Simulation summary

optB88-vdW gives BaPdGa3 in I4mm, no. 107 a density of states within about 0.2 eV of the Fermi level of 0.483 states/eV per atom.
LDA predicts that BaPd2Al in P63/mmc has a density of states within about 0.2 eV of the Fermi level of 0.476 states/eV per atom.
HSE06 gives Ru2GaAl in P4/mmm, no. 123 a density of states within about 0.2 eV of the Fermi level of 0.675 states/eV per atom and a mean Fermi velocity of 5.227 10⁵ m/s.
PBEsol predicts that HfSi (hafnium monosilicide) in Cmcm, no. 63 has a density of states within about 0.2 eV of the Fermi level of 0.254 states/eV per atom, a mean Fermi velocity of 5.408 10⁵ m/s, a Drude plasma energy (mean over directions) of 3.860 eV and a resistivity times mean free path, ρλ (mean over directions) of 22.41 10⁻¹⁶ Ω m².
LDA gives WRu2Ge in P4/mmm, no. 123 a density of states within about 0.2 eV of the Fermi level of 0.682 states/eV per atom, a mean Fermi velocity of 4.809 10⁵ m/s, a Drude plasma energy (mean over directions) of 6.279 eV, a Drude plasma energy (in the basal plane) of 6.828 eV, a Drude plasma energy (along c) of 5.005 eV and a resistivity times mean free path, ρλ (mean over directions) of 7.614 10⁻¹⁶ Ω m².
GFN1-xTB (tight binding) predicts that Zr2Se in P63/mmc (+1% biaxial strain in the (11-20) plane) (remark: doubtful: it relaxed to a cell whose proportions differ from the given one's by over 8%) has a density of states within about 0.2 eV of the Fermi level of 4.173 states/eV per atom, an energy relative to the unstrained cell of 2.560 meV/atom and a mean in-plane stress, positive in tension of 0.761 GPa.
HSE06 gives CuInAu2Sn2 in R3m, no. 160 a density of states within about 0.2 eV of the Fermi level of 0.282 states/eV per atom.
PBEsol predicts that Sr2Ru4Si3Ge in Amm2, no. 38 has a density of states within about 0.2 eV of the Fermi level of 0.398 states/eV per atom.
N12 predicts that AuNi2Sn in P4/mmm, no. 123 has a density of states within about 0.2 eV of the Fermi level of 0.538 states/eV per atom, a mean Fermi velocity of 4.105 10⁵ m/s, a Drude plasma energy (mean over directions) of 4.584 eV, a Drude plasma energy (in the basal plane) of 4.888 eV, a Drude plasma energy (along c) of 3.904 eV and a resistivity times mean free path, ρλ (mean over directions) of 11.94 10⁻¹⁶ Ω m².
HSE06 gives Co4Ni in Immm, no. 71 (remark: doubtful: the cell isn't fully relaxed) a density of states within about 0.2 eV of the Fermi level of 0.313 states/eV per atom, a spin polarisation near the Fermi level of -32.50 % and a largest spin moment on one atom of 2.131 μB.
HSE06 predicts that TiIrCu in Cmcm (at 5 GPa) has a density of states within about 0.2 eV of the Fermi level of 0.183 states/eV per atom.
SG4 gives Cu2Al in Cmmm a density of states within about 0.2 eV of the Fermi level of 0.249 states/eV per atom.
r²SCAN+SOC predicts that W2MoC2Si in Amm2, no. 38 has a density of states within about 0.2 eV of the Fermi level of 0.401 states/eV per atom.
r²SCAN-L predicts that CaHf2Ir2 in I4/mmm, no. 139 (in the CaNb2Ir2 lattice) has a density of states within about 0.2 eV of the Fermi level of 0.687 states/eV per atom.
r2SCAN predicts that Ti5Mo3 in P4/mmm, no. 123 has a density of states within about 0.2 eV of the Fermi level of 1.492 states/eV per atom.
r²SCAN+rVV10 predicts that ZrAgCu4 in F-43m, no. 216 has a density of states within about 0.2 eV of the Fermi level of 0.525 states/eV per atom.
SOGGA predicts that Nb6AlGa in Pm-3 has a density of states within about 0.2 eV of the Fermi level of 1.388 states/eV per atom.
PBEsol gives HfZrSi in P4/nmm, no. 129 a density of states within about 0.2 eV of the Fermi level of 0.560 states/eV per atom, a shear modulus (Hill average) of 67.55 GPa, a Young's modulus (Hill average) of 173.2 GPa, an elastic constant C11 of 175.5 GPa, an elastic constant C12 of 122.5 GPa and an elastic constant C13 of 74.88 GPa.
OFR2 gives RhAl6Ge2 in P-62m, no. 189 a density of states within about 0.2 eV of the Fermi level of 0.190 states/eV per atom.
r2SCAN gives TaCo2Al in Fm-3m, no. 225 (-1.5% equibiaxial strain in (001)) a density of states within about 0.2 eV of the Fermi level of 0.206 states/eV per atom, a mean Fermi velocity of 4.844 10⁵ m/s, a spin polarisation near the Fermi level of 100 %, a largest spin moment on one atom of 1.157 μB, an energy relative to the unstrained cell of 6.275 meV/atom and a mean in-plane stress, positive in tension of -5.238 GPa. As measured, unstrained TaCo2Al (Fm-3m) has an ordered moment of 0.75 μB (for Co).
PBEsol predicts that Pd7Au in Fm-3m has a density of states within about 0.2 eV of the Fermi level of 1.722 states/eV per atom.
GFN1-xTB (tight binding) predicts that Si5C2Ge3 in R3m, no. 160 has a density of states within about 0.2 eV of the Fermi level of 0.100 states/eV per atom.
PBEsol gives Pt5Au in P-62m, no. 189 a density of states within about 0.2 eV of the Fermi level of 1.708 states/eV per atom, a Drude plasma energy (mean over directions) of 5.681 eV, a Drude plasma energy (along c) of 5.147 eV, a resistivity times mean free path, ρλ (mean over directions) of 5.759 10⁻¹⁶ Ω m², a resistivity times mean free path, ρλ (in the basal plane) of 5.502 10⁻¹⁶ Ω m² and a resistivity times mean free path, ρλ (along c) of 6.353 10⁻¹⁶ Ω m².
HSE06 predicts that Hf2Ti2O in P-3m1, no. 164 has a density of states within about 0.2 eV of the Fermi level of 0.573 states/eV per atom.